DFT results

Task: estimate the LDA result for In3Ga2AlP6 (C2).
Answer: computed energy band gap 1.10 eV

Task: estimate the rVV10 result for GeScGa3Te7 (P3m1).
Answer: computed energy band gap 0.00 eV

Q: What does SevenNet-l3i5 (machine-learned potential) give for lanthanum rhenium oxide (La3Re2O10) (C2/m) (-0.75% biaxial strain in the (001) plane)?
A: The strain energy E_s is 0.709 meV per atom and the mean in-plane stress σ_∥ (positive = tensile) is -1.126 GPa.

Q: What does PET-OMat-S (machine-learned potential) give for BaSrP4O12 (P2/m) (+1.5% shear strain between [100] and [010])?
A: The strain energy E_s is 0.920 meV per atom and the τ is 1.715 GPa.

Task: estimate the PBEsol result for Zr6SiGeO16 (C2) (on the lattice of Zr6TiGeO16).
Answer: computed minimum direct band gap 3.912 eV

Task: estimate the optB88-vdW result for tungsten monophosphide (P-6m2).
Answer: V/N 14.9 Å³/atom
Experimentally, WP (Pnma) has a volume of 14.39 Å³/atom (diffraction).

Task: estimate the PET-OMAD-S (machine-learned potential) result for intermetallic Mg2Al5 (I4/mmm) (+1.2% uniaxial strain along [110]).
Answer: strain energy E_s 0.476 meV per atom and uniaxial normal stress (compression negative) 0.707 GPa

Q: What does HSE06 give for Na2Cu2WO6 (C2/m)?
A: The computed minimum direct band gap is 3.742 eV and the largest local magnetic moment (spin contribution) is 0.718 μ_B.

Task: estimate the PBEsol result for lanthanum lutetium oxide (P3m1) (-1% uniaxial strain along [0001]).
Answer: V/N 14.2 Å³/atom

Task: estimate the optB88-vdW result for Ti3BC2 (I4/mmm) (at 16 GPa).
Answer: electronic density of states near the Fermi level (within about 0.2 eV) 0.270 states/eV per atom

Task: estimate the MACE-MPA-0+D3(BJ) (machine-learned potential) result for SrSc2HfO6 (Imm2) (+1.5% biaxial strain in the (001) plane).
Answer: strain energy E_s 3.647 meV per atom and mean in-plane stress σ_∥ (positive = tensile) 2.984 GPa

Task: estimate the PBEsol result for a two-dimensional crystal of In4Te2SeS (remark: doubtful).
Answer: electron affinity χ 4.24 eV

Task: estimate the LDA result for indium gallium phosphide (In2GaP3) (Cm).
Answer: shortest Ga–neighbor distance in the first coordination shell 2.346 angstrom and distance from Ga to its farthest first-shell neighbor 2.387 angstrom

Q: What does PBEsol give for zirconium hafnium oxide (Zr2HfO6) (I4/mmm)?
A: The V/N is 10.8 Å³/atom.

Q: What does PET-MAD-S 1.6 (machine-learned potential) give for tantalum niobium nitride (TaNbN2) (Pmm2)?
A: The compression modulus is 275 GPa.

Q: What does HSE06@PBE give for calcium strontium hafnium oxide (CaSrHf2O6) (P4/mmm)?
A: The computed minimum direct band gap is 5.916 eV.

Q: What does PBEsol give for Cd6S5Te (P3m1) (-2.25% biaxial strain in the (0001) plane, other dimensions held)?
A: The computed energy band gap is 0.00 eV.

Task: estimate the PBEsol result for indium aluminum phosphide (InAl5P6) (P3m1).
Answer: computed minimum direct band gap 1.956 eV

Q: What does LDA give for a sheet of GeBiSbS4 (+0.5% biaxial strain in its plane)?
A: The strain energy E_s is 0.423 meV per atom and the avg. in-plane σ_2D (tension > 0) is 0.728 N/m.

Q: What does SCAN give for CrAlO2Cl2 (Pmm2) (+3% uniaxial strain along [010], other dimensions held)?
A: The average electron effective mass is 1.47 m₀.

Q: What does PET-OMAD-S (machine-learned potential) give for Ga2AlSbAs2 (P3m1)?
A: The enthalpy of formation is -0.25 eV per atom.

Task: estimate the revTPSS result for intermetallic MnFe2Pt (Pmm2).
Answer: electronic density of states near the Fermi level (within about 0.2 eV) 0.742 states/eV per atom, spin polarisation near the Fermi level -34.18 % and largest local magnetic moment (spin contribution) 3.424 μ_B

Task: estimate the r2SCAN result for a two-dimensional crystal of ZrPI (+3% biaxial strain in its plane) (remark: doubtful).
Answer: IP 6.78 eV

Q: What does PBEsol give for stannite CZGeS (on the lattice of Cu2ZnSnS4)?
A: The mean NN distance is 2.317 angstrom and the mean bond length between the Ge site and its 4 nearest neighbours is 2.305 angstrom.